Crystal	Space group	System	Functional	Remark	Result	experimental value
Sr3Co2O5Cl2	Imm2	-	r2SCAN+U+rVV10	-	density 4.89 g/cm³	-
hexagonal boron phosphide	P6₃mc	-	HSE	-	calculated least direct gap 3.82 eV	BP (F-43m): smallest direct gap 4.25 eV (film, photo- and electroreflectance)
trigonal K₂LiCrH₆	P3̄m1	-	r²SCAN	-	shear modulus 10 GPa; Young's modulus 26 GPa	-
trigonal Mg₃Sb₂As₄	P3̄m1	-	r2SCAN+rVV10	-	energy of formation -0.41 eV per atom	-
triclinic Ba₂ScCrN₄	P1̄	-	r²SCAN	-	density 5.10 g/cm³; energy above competing phases 111 meV/atom; cohesive energy 5.06 eV/atom	-
Mn2CuSbN	P4/mmm	-	r²SCAN	-	energy of formation -0.16 eV per atom	-
(001)-oriented tetragonal Ti₄N₅ surface	I4/m	-	r²SCAN	-	surface energy 1.28 J/m²	-
orthorhombic Ti₂CuSn	Pmmn	-	r²SCAN	-	volume 16.7 Å³ per atom	-
tetragonal SrNiF₆	P4₂/mcm	-	r²SCAN	-	net moment 0.00 μB per atom	-
Bi2WO7	P-1	-	r2SCAN+rVV10	-	calculated band gap 0.62 eV	-
CaNiAu5As3	Pm	-	r²SCAN	-	density 11.68 g/cm³; energy above competing phases 59 meV/atom; cohesive energy 3.57 eV/atom; states at Fermi level 0.30 per eV per atom	-
trigonal NaSc₂Ti₂VN₆	P3̄m1	-	GGA-PBEsol	-	volume 10.2 Å³ per atom	-
triclinic Li₂Zn₆MnFeO₈(CO₃)₂	P1	-	r2SCAN+U	-	shear modulus 33 GPa; Young's modulus 89 GPa	-
monoclinic Cu₃MnInSnO₆	C2	-	r2SCAN+U	-	bulk modulus 134 GPa	-
orthorhombic CdGa₂Sb₂Te	Imm2	-	r²SCAN	-	net moment 0.00 μB per atom	-
BaC3P3O9NH10	P-1	-	HSE	-	calculated least direct gap 7.58 eV	-
monoclinic Mo₇Si₅	Pm	-	the learned potential PET-MAD, at its own relaxed structure and not DFT's	-	volume in a learned potential, at its own relaxed structure 14.61 Å³ per atom; formation energy in a learned potential, at its own relaxed structures -0.160 eV per atom; energy above rivals in a learned potential, at its own relaxed structures 250 meV per atom	-
trigonal Bi₂AsSe₃	P3̄m1	-	r2SCAN+D4	-	volume 27.9 Å³ per atom	-
trigonal Ge₂Te	P3̄m1	-	r2SCAN+rVV10	-	volume 26.4 Å³ per atom	-
rhombohedral Fe₂Co₂Ge	R3̄m	-	r²SCAN	-	largest atomic moment 2.85 μB; magnetisation 1.72 T; size of the spin polarisation at Fermi level 24 %; lead of parallel spins over the best other order 133 meV per magnetic atom	-
orthorhombic Al₂SeF₄	Amm2	-	r2SCAN+rVV10	-	calculated band gap 1.86 eV	-
trigonal Ga₂O(CN₂)₂	P3̄c1	-	r2SCAN+rVV10	-	density 4.11 g/cm³; energy above competing phases 197 meV/atom; cohesive energy 5.26 eV/atom	-
monoclinic vanadium sesquioxide	C2/c	gap: own, wavelength: 589, thickness: 500	r2SCAN+U with independent particles and r2SCAN+U's gap, where absorption reaches 1 per μm	by direct transitions alone, 0.10 eV above the indirect gap	photon energy at which absorption reaches 1 per μm 0.87 eV	-
orthorhombic Zr₅B₄	Pmmm	-	r²SCAN	-	energy of formation -0.66 eV per atom	-
hexagonal YMo₂N₃	P6₃/mcm	-	r²SCAN	-	density 8.08 g/cm³; energy above competing phases 229 meV/atom; cohesive energy 5.79 eV/atom; states at Fermi level 0.03 per eV per atom	-
A15 niobium-germanium	Pm3̄n	-	r²SCAN	-	density 8.56 g/cm³; energy above competing phases 50 meV/atom; cohesive energy 6.13 eV/atom; states at Fermi level 1.34 per eV per atom	density 8.47 g/cm³ (β-W type, X-ray density)
Cd2BeO3	Pca21	-	r²SCAN	-	density 6.99 g/cm³; energy above competing phases 49 meV/atom; cohesive energy 4.19 eV/atom	-
rhombohedral Fe₃Rh₄	R3̄	-	r²SCAN	-	largest atomic moment 3.44 μB; magnetisation 1.73 T; size of the spin polarisation at Fermi level 51 %; lead of parallel spins over the best other order 127 meV per magnetic atom	-
BaFe2TiO6	C2/m	-	r2SCAN+U	-	largest atomic moment 3.89 μB; magnetisation 0.00 T; lead of parallel spins over the best other order -110.3 meV per magnetic atom	-
LiHg2GaS4	I-4	-	r2SCAN+rVV10	-	net moment 0.00 μB per atom	-
orthorhombic Ti₅VCrSb	Pmm2	-	r²SCAN	-	shear modulus 54 GPa; Young's modulus 139 GPa	-
monoclinic MgGa₂GeO₆	P2/c	-	r²SCAN	-	density 5.18 g/cm³; energy above competing phases 2 meV/atom; cohesive energy 5.05 eV/atom	-